{"compound": "ReMo₃S₂Se₄Te₂", "space_group": "P3m1, No. 156", "method": "GAM", "N(E) within ~0.4 eV of E_F [states/eV per atom]": 0.256}
{"compound": "CrCuNi₂", "space_group": "F222, No. 22", "method": "GGA-PBEsol", "volume [Å³/atom]": 11.1}
{"compound": "Fe₂BiO", "space_group": "I4₁/amd, No. 141", "method": "GGA-PBEsol", "a-axis lattice constant [angstrom]": 4.703, "unit cell dimension c [angstrom]": 11.54, "mass per unit volume [g cm⁻³]": 8.762, "mean NN distance [angstrom]": 2.145}
{"compound": "YSc₃In₂N₆", "space_group": "Amm2, No. 38", "system": "(001) biaxial strain, ε_∥ = -3.6%, ε_⊥ = 0", "method": "HSE", "calculated min. direct gap [eV]": 1.959}
{"compound": "C₆H₂Br₄", "space_group": "P2₁/c, No. 14", "method": "HSE06+BSE", "electron–hole binding energy of the lowest direct excitonic state [eV]": 1.393, "lowest bright exciton energy [eV]": 3.660, "refractive index at 589 nm including excitonic effects": 2.091}
{"compound": "Cu₃TaS₃Te", "space_group": "R3m, No. 160", "system": "uniaxial strain ε = -2% along [1-100]", "method": "HSE", "volume [Å³/atom]": 22.6}
{"compound": "Ga₃AlN₃Sb", "space_group": "Pm, No. 6", "method": "PET-MAD-S 1.6 (machine-learned potential)", "volume [Å³/atom]": 15.7}
{"compound": "NdNb2Al4", "space_group": "I4/mmm", "method": "GGA-PBEsol", "mass per unit volume [g cm⁻³]": 5.638}
{"compound": "V₂Au", "space_group": "I4/mmm, No. 139", "method": "PBEsol+DMFT", "long-time d-shell moment in the paramagnet (maximum over sites) [μB]": 0.266, "instantaneous d-shell moment (maximum over sites) [μB]": 1.960, "quasi-particle mass in units of the bare band mass": 1.379}
{"compound": "Na2ZnSiSe4", "space_group": "I-4", "system": "at 2 GPa", "method": "GGA-PBEsol", "calculated min. direct gap [eV]": 2.093}
{"compound": "PrRhNiSnSb", "space_group": "P4/nmm", "method": "PBEsol+SOC", "N(E) within ~0.2 eV of E_F [states/eV per atom]": 2.161, "maximum site-projected spin moment [μB]": 1.933, "maximum absolute local orbital moment [μB]": 1.808}
{"compound": "CoGeO₃", "space_group": "R32, No. 155", "system": "NM calculation", "method": "r²SCAN", "volume [Å³/atom]": 9.3, "measured": "CoGeO3 (C2/c): volume = 11.11 Å³/atom (diffraction)"}
{"compound": "AlN", "space_group": "F-43m, No. 216", "system": "shear strain of +3% between the [110] and [001] directions", "method": "MGGAC", "remark": "doubtful", "m_e* [m₀]": 0.38}
{"compound": "NbRu2Ni", "space_group": "P4/mmm", "system": "-3.6% biaxial strain in the (100) plane", "method": "SCAN", "N(E) within ~0.2 eV of E_F [states/eV per atom]": 0.790, "avg. Fermi velocity v_F [10⁵ m/s]": 4.393}
{"compound": "Sn3SSe3Te2", "space_group": "P3m1", "system": "P3m1 order with 12% unlike pairs", "method": "r2SCAN+D3(BJ)", "N(E) within ~0.4 eV of E_F [states/eV per atom]": 0.219, "energy relative to the P3m1 ordering with 25% unlike pairs [meV per atom]": -0.254}
{"compound": "IrCu₃Al₃", "space_group": "R3m, No. 160", "method": "GGA-PBEsol", "volume [Å³/atom]": 13.4}
{"compound": "Y₃NbO₇", "space_group": "Pnma, No. 62", "method": "HSE", "θ_D from the mean sound velocity [K]": 539.5}
{"compound": "YbLa2O4I", "space_group": "P4/mmm", "method": "optPBE-vdW", "N(E) within ~0.2 eV of E_F [states/eV per atom]": 0.689}
{"compound": "Rb₂TlAuH₆", "space_group": "Fm-3m, No. 225", "method": "WC", "N(E) within ~0.2 eV of E_F [states/eV per atom]": 0.180, "isotropic shear modulus μ (Hill approximation) [GPa]": 20.68, "Hill-averaged Young's modulus [GPa]": 49.09, "ν (Hill average)": 0.187, "polycrystalline P-wave velocity [km s⁻¹]": 2.905, "aggregate shear-wave velocity V_S [km s⁻¹]": 1.802}
{"compound": "Pd3IrTe6", "space_group": "Cm", "method": "MS-PBEl", "N(E) within ~0.2 eV of E_F [states/eV per atom]": 0.405}
{"compound": "BePb₃S₄", "space_group": "I-42m, No. 121", "method": "GGA-PBEsol", "volume [Å³/atom]": 28.0}
{"compound": "Cs₂LiYI₆", "space_group": "Fm-3m, No. 225", "method": "PET-OMAD-S (machine-learned potential)", "volume [Å³/atom]": 40.8}
{"compound": "Pb2SnHgTe4", "space_group": "P2/m", "method": "HSE", "remark": "doubtful: it includes the strain energy of another functional's geometry", "formation energy per atom [eV/atom]": -0.29}
{"compound": "CsTcF₆", "space_group": "R-3m, No. 166", "system": "(0001) in-plane biaxial strain of +3%", "method": "GGA-PBEsol", "remark": "doubtful: two programs disagree under PBEsol", "volume [Å³/atom]": 18.8}